DFT results

Pb3Cd2Te5 (#166) by DFT (r2SCAN) => V/N 32.1 Å³/atom
PbSi4C4Sn (#8) by DFT (r2SCAN) => V/N 13.8 Å³/atom
Pb2HgSnTeSe3 (#6) by DFT (r2SCAN) => V/N 29.3 Å³/atom
carbon dioxide-I by PET-OMat-S+D3(BJ) (machine-learned potential) => V/N 15.3 Å³/atom [experiment: volume = 14.82 Å³/atom (150 K, diffraction)]
ordered LuTe0.5S0.5 (#160) by DFT (LDA) => V/N 21.7 Å³/atom
LiMn2Rh3 (#123) by PET-OMat-S (machine-learned potential) => V/N 13.2 Å³/atom
ordered HgSe0.8Te0.2 (#160) by Stillinger-Weber (force field) => V/N 29.2 Å³/atom
Pb2SnMg2Se5 (#107) by DFT (r2SCAN) => V/N 26.2 Å³/atom